monoclinic Al2 Ca1 Li2 Mg1 N4 [P2_1] by DFT-r2SCAN => calculated band gap 3.74 eV
β-SnF2 [P2_12_12_1] by DD-RSH-CAM with spin-orbit coupling => calculated band gap 5.50 eV
monoclinic Al1 O3 Rb3 [C2/m], start: HSE06 by G0W0 from HSE06 with spin-orbit coupling => calculated band gap 5.87 eV
Li2Ge(OH)6 [P-3] by DFT-HSE06 => calculated band gap 6.47 eV
tetragonal As4 Mg11 Se5 [I-4m2] by r2SCANh => calculated band gap 2.41 eV
tetragonal I9 In4 Na5 [I4/mmm] by HSE06 with spin-orbit coupling => calculated band gap 2.32 eV
tetragonal Cu5 O1 [I4/mmm] by DFT-r2SCAN => calculated band gap 0.00 eV
tetragonal PbWO4 by DFT-HSE06 => calculated band gap 4.43 eV [measured: optical gap 4.2 eV (room-temperature reflectance maximum)]
trigonal Ba1 N8 Sr1 V4 [P-31m] by DFT-HSE06 => calculated band gap 2.27 eV
Ag2HgSiO4 [Fmm2] by DFT-HSE06 => calculated band gap 1.17 eV
monoclinic Ag1 P3 Si2 [Cc] by DFT-HSE06 => calculated band gap 0.88 eV
tetragonal Al1 C3 Na1 Si2 [P4_2/mmc] by HSE06 with spin-orbit coupling => calculated band gap 1.48 eV
monoclinic Ba3 Li4 N6 Si2 [C2/m] by DFT-HSE06 => calculated band gap 2.65 eV
monoclinic Hf5 Nb1 S8 [Pm] by DFT-r2SCAN => calculated band gap 0.00 eV
cubic Ge2 Nb3 Te5 [Pm-3m] by DFT-r2SCAN => calculated band gap 0.00 eV
orthorhombic Ca5 In2 Sb6 [Pbam] by DFT-HSE06 => calculated band gap 0.63 eV [measured: optical gap 0.64 eV (Ca5Ga2As6 type, optical absorption)]
triclinic Bi1 Cu1 F8 [P-1] by HSE06+D3 => calculated band gap 3.54 eV
trigonal F36 Ga8 Gd1 In3 [P-3] by DFT-HSE06 => calculated band gap 7.24 eV
orthorhombic Hg1 Mo1 O4 [Cmcm] by r2SCAN+U => calculated band gap 2.60 eV
tetragonal Ag1 Cd1 Cu1 Se4 Si1 [I-4] by DD-RSH-CAM with spin-orbit coupling => calculated band gap 1.77 eV
tetragonal Be1 N4 W1 Zn2 [I-4] by DFT-r2SCAN => calculated band gap 2.74 eV
triclinic Hf1 O25 Ta9 [P-1] by DFT-HSE06 => calculated band gap 0.00 eV
hexagonal P1 Rb1 Zn1 [P6_3/mmc] by DFT-HSE06 => calculated band gap 1.42 eV
MgAl2Te4 [Pna21] by DFT-HSE06 => calculated band gap 2.48 eV
monoclinic Ge1 I2 Sr3 [C2/m] by DFT-HSE06 => calculated band gap 1.03 eV
Hf3Ni4Sb4 [I-42m] by DFT-r2SCAN => calculated band gap 0.79 eV
triclinic Ge8 O47 Se1 Ti16 [P1] by DFT-HSE06 => calculated band gap 3.84 eV
Ra4GeTe2 [I-42d] by DFT-HSE06 => calculated band gap 0.91 eV
orthorhombic H4 Li1 Y1 [Pban] by DFT-r2SCAN => calculated band gap 2.67 eV
trigonal As1 B2 P1 [P3m1] by DFT-HSE06 => calculated band gap 1.61 eV
Ca2SeS [P63/mmc] by DFT-HSE06 => calculated band gap 3.05 eV
monoclinic Au1 In15 Mo8 O48 [Cm] by r2SCANh => calculated band gap 2.15 eV